{"compound": "Ta3PtSi4", "space_group": "Pm", "method": "DFT-PBE", "remark": "doubtful: it includes the strain energy of another functional's geometry", "formation energy from the elements [eV per atom]": -0.30}
{"compound": "Sr3Ga2CrO8", "space_group": "P2_1", "method": "PBE+U", "formation energy from the elements [eV per atom]": -2.66}
{"compound": "CuIn3", "space_group": "R-3m", "method": "rSCAN", "mean density of states in a window of roughly ±0.2 eV centred on EF [states/eV per atom]": 0.348}
{"compound": "orthorhombic MgGeN2", "space_group": "Pna21", "system": "-1% biaxial strain in the (001) plane", "method": "HSE06@PBE", "calculated lowest direct band-gap energy E_dir [eV]": 4.448, "experiment": "MgGeN2 (Pna21): band gap = 4.28 eV (film, optical transmittance)"}
{"compound": "MgLaYO4", "space_group": "I4mm", "system": "under 4 GPa", "method": "DFT-r2SCAN", "relative volume change [%]": -2.435}
{"compound": "NbV", "space_group": "Cmmm", "system": "+0.75% shear deformation between [100] and [001]", "method": "DFT-PBEsol", "softest optical mode frequency at q = 0 (negative if unstable) [cm^-1]": 152.4}
{"compound": "LiMn2Se4", "space_group": "Fd-3m", "method": "DFT (LDA)", "remark": "doubtful: it includes the strain energy of another functional's geometry", "formation energy from the elements [eV per atom]": -0.44}
{"compound": "Ti2NbN3", "space_group": "I4/mmm", "system": "biaxially strained by +0.75% in the (001) plane", "method": "DFT-r2SCAN", "volume [A^3/atom]": 10.1}